Calculations on Cl$_6$Rb$_2$Se (space group Fm$\bar{3}$m) (on the lattice of Rb2SnCl6) with vdW-DF-cx yield a calculated smallest direct gap of 2.446 eV.

Calculations on AsRbSn (space group P3m1) with PBEsol yield a calculated smallest direct gap of 0.472 eV.

With GAM, we obtain for CoH$_6$Lu (space group R$\bar{3}$m) a calculated smallest direct gap of 1.778 eV.

With HSE06+D3(BJ), we obtain for In4TeSe2S (space group Cm) a calculated smallest direct gap of 1.116 eV, a hole mass (harmonic mean over directions) of 0.267 m_e, a shear modulus (Hill average) of 17.86 GPa, a Young's modulus (Hill average) of 45.00 GPa and a Poisson's ratio (Hill average) of 0.260.

Calculations on ZrSe3 (space group P21/m) (-2% uniaxial strain along [010]) with HSE06+D3(BJ) yield a calculated smallest direct gap of 0.859 eV, an energy relative to the unstrained cell of 3.979 meV/atom and a uniaxial stress, positive in tension of -2.801 GPa.

Calculations on AcNa$_2$S$_4$Y (space group P2/m) (at 6 GPa) with M06-SX yield a calculated smallest direct gap of 3.387 eV.

With HSE06, we obtain for Br$_6$SrTh (space group R$\bar{3}$) a calculated smallest direct gap of 5.608 eV.

With PBEsol, we obtain for CaLiN (space group P4$_2$/mmc) a calculated smallest direct gap of 1.634 eV.

With r2SCANh, we obtain for KClF2 (space group R-3m) a calculated smallest direct gap of 4.863 eV.

With PBE0-1/3, we obtain for ordered In$_{0.875}$Al$_{0.125}$P (space group R3m) a calculated smallest direct gap of 2.720 eV.

With PBE0, we obtain for BIn$_2$P$_3$ (space group I$\bar{4}$m2) a calculated smallest direct gap of 1.771 eV.

With RS-DDH, we obtain for Al$_2$GaIn$_2$P$_5$ (space group I$\bar{4}$m2) a calculated smallest direct gap of 2.195 eV.

Calculations on CLaN$_2$O$_2$Y (space group P3m1) (at 5 GPa) with rSCAN yield a calculated smallest direct gap of 4.362 eV.

Calculations on Ge$_3$N$_8$PbSi$_2$ (space group R3m) with HSE06 yield a calculated smallest direct gap of 2.998 eV.

Calculations on AgSe$_2$Y (space group P2/m) with DD-RSH-CAM+SOC yield a calculated smallest direct gap of 2.715 eV.

With DSH, we obtain for Ag$_3$As$_{11}$ (space group Cm) (+2% biaxial strain in the (001) plane) a calculated smallest direct gap of 1.395 eV.

With HSE06, we obtain for Br$_6$NiSr (space group R$\bar{3}$m) (remark: doubtful: it relaxed to a cell whose proportions differ from the given one's by over 8%) a calculated smallest direct gap of 1.030 eV, a shear modulus (Hill average) of 2.86 GPa, a Young's modulus (Hill average) of 7.31 GPa, an elastic constant C11 of 3.34 GPa, an elastic constant C12 of 1.67 GPa and an elastic constant C13 of 4.33 GPa.

Calculations on AlIn$_3$P$_3$Sb (space group Pmm2) with MS2 yield a calculated smallest direct gap of 0.903 eV.

Calculations on GeO$_2$ (space group Ima2) with HSE06 yield a calculated smallest direct gap of 5.833 eV. In experiments on GeO2 (rutile, P42/mnm), the band gap is 4.68 eV.

Calculations on AlB$_3$N$_4$ (space group P$\bar{4}$m2) with TASK yield a calculated smallest direct gap of 4.577 eV.

Calculations on BeTe (space group F$\bar{4}$3m) (+1% uniaxial strain along [001], other dimensions held) with HSE06 yield a calculated smallest direct gap of 4.481 eV. Experiment gives unstrained BeTe (F-43m) a smallest direct gap of 4.2 eV.

Calculations on F$_6$Rb$_2$RhTl (space group Fm$\bar{3}$m) with PBEsol yield a calculated smallest direct gap of 1.936 eV.

Calculations on CsKSe (space group P42/mmc) with PBEsol+SOC yield a calculated smallest direct gap of 1.712 eV.

Calculations on BaI$_6$K$_2$Sr (space group R3) (-1.5% biaxial strain in the (0001) plane, other dimensions held) with HSE06 yield a calculated smallest direct gap of 5.183 eV.

Calculations on Ge$_5$SrTe$_6$ (space group C2/m) with HISS+SOC yield a calculated smallest direct gap of 1.203 eV.

With M11, we obtain for BiCs$_2$S$_3$SeY (space group Pm) a calculated smallest direct gap of 7.356 eV.

With RS-DDH, we obtain for chalcopyrite As$_2$MgSi a calculated smallest direct gap of 1.816 eV. When it is measured, the band gap is 1.83 eV.

Calculations on O$_8$Sr$_6$Ti (space group Fm$\bar{3}$m) with revTPSS yield a calculated smallest direct gap of 3.520 eV.

With SG4, we obtain for As$_2$Cs$_3$Na$_2$Rb (space group P3m1) a calculated smallest direct gap of 0.324 eV.

With HSE06, we obtain for Al$_2$As$_3$Ga (space group P3m1) (+2.4% biaxial strain in the (11-20) plane) a calculated smallest direct gap of 1.582 eV.

With HSE06, we obtain for Cu$_2$In$_2$Se$_5$Zn (space group Cm) a calculated smallest direct gap of 0.766 eV.

Calculations on As$_2$Ga$_6$InP$_5$ (space group R3m) (-0.75% uniaxial strain along [11-20]) with HSE06 yield a calculated smallest direct gap of 1.268 eV, an energy relative to the unstrained cell of 0.505 meV/atom and a uniaxial stress, positive in tension of -0.993 GPa.